First-principles data

DFT-r2SCAN gives Al₂InP₃ (No. 156) a volume of 22.2 Å3/atom.
PET-MAD-S 1.6 (machine-learned potential) gives B2 AuZn (Pm-3m) (at 15 GPa) a volume of 14.1 Å3/atom. As measured, AuZn (Pm-3m) at ambient pressure has a volume of 15.48 Å³/atom (diffraction).
MACE-MPA-0 (machine-learned potential) predicts that Cu₂NiCo₂ (No. 44) (+1% (010) biaxial strain) has a volume of 11.4 Å3/atom.
PET-OMat-S (machine-learned potential) predicts that DyAgS₂ (No. 166) has a volume of 21.6 Å3/atom.
PET-OMat-S (machine-learned potential) predicts that AlGaInN₃ (No. 156) has a volume of 12.8 Å3/atom.
DFT-PBEsol gives AlScLa₂O₆ (No. 225) a volume of 11.8 Å3/atom.
DFT-PBE gives fcc copper a volume of 12.0 Å3/atom. When it is measured, the volume is 11.81 Å³/atom (diffraction).
EAM (force field) predicts that PtCo₃Fe₄ (No. 123) (-2% (100) biaxial strain) has a volume of 11.3 Å3/atom.